Computed values

According to r2SCAN, a (111) film of Rb2S (about 9 Å thick, with K for the outermost Rb) has an EA of 1.10 eV.

According to PBE+D3(BJ), AgI₄In [P-3m1, No. 164] has a cell length a of 4.231 Å and a cell length c of 25.81 Å.

At the PBE level, Al (aluminum) shows a V/N of 16.6 Å³ per atom. In experiments on Al (Fm-3m), the volume is 16.41 Å³/atom (diffraction).

At the LDA level, a (001)-oriented surface of CHf₂N₂Ti [I4/mmm, No. 139] (film thickness 6.9 Å) shows a calculated bandgap energy of 0.00 eV.

According to PBE, the (010) surface of PtNiSi2 [Pmc21] (5.7 Å film) has a WF of 4.75 eV.

According to PBEsol, InK₂Tl [F-43m, No. 216] has a density of states within about 0.2 eV of the Fermi energy of 0.203 states/eV per atom and an avg. Fermi velocity vF of 6.175 10⁵ m/s.

At the PET-MAD-S 1.6 (machine-learned potential) level, the Pb_{In} defect in GaIn₃N₄ [P-43m, No. 215] (1 of 12 replaced) shows a substitution energy of 1.61 eV.

According to PBEsol, the (100) surface of beta-Sn [I41/amd] (8.9 Å film) (remark: doubtful: it includes the strain energy of another functional's geometry) has a surface energy σ of 0.50 J m-2. In experiments on Sn (I41/amd), the mean surface energy is 0.685 J/m² (solid-vapour, at the melting point).

According to r2SCAN, AsCV₂ MAX phase has a V/N of 11.8 Å³ per atom.

At the PBE level, a (100)-oriented surface of monoclinic cobalt monogermanide (film thickness 17.4 Å) (remark: doubtful: the average over energy may be far from the value at the Fermi level itself, and can even change the other way) shows a density of states within about 0.2 eV of the Fermi energy of 0.692 states/eV per atom.

At the PET-OMAD-S (machine-learned potential) level, AsIn₄P₃ [P-43m, No. 215] shows an enthalpy of formation of -0.20 eV per atom.

According to HSE06@PBE, a sheet of InGaSe2 [Cm] (1 layer) (remark: doubtful) has an EA of 3.94 eV.

According to PBEsol, SeTeZn₂ [R3m, No. 160] has a calculated widest band gap in the vicinity of the Fermi level of 0.506 eV and a calculated energy gap between occupied and unoccupied states of 0.506 eV. Experiment gives ZnSe0.5Te0.5 (alloy, F-43m) a band gap of 2.3 eV.

According to PBE, Si3GeN4O2 [P1] has a V/N of 12.6 Å³ per atom.

According to PBEsol, the In_{Sn} defect in a sheet of SnO (stannous oxide) (12.5% In doping) has a WF of 4.72 eV.

According to PBEsol, CoMnNi₆ [P4/mmm, No. 123] has a density of states within about 0.4 eV of the Fermi energy of 1.154 states/eV per atom, a spin polarisation in the vicinity of the Fermi level of -47.63 % and a largest atomic spin magnetic moment of 3.156 μ_B.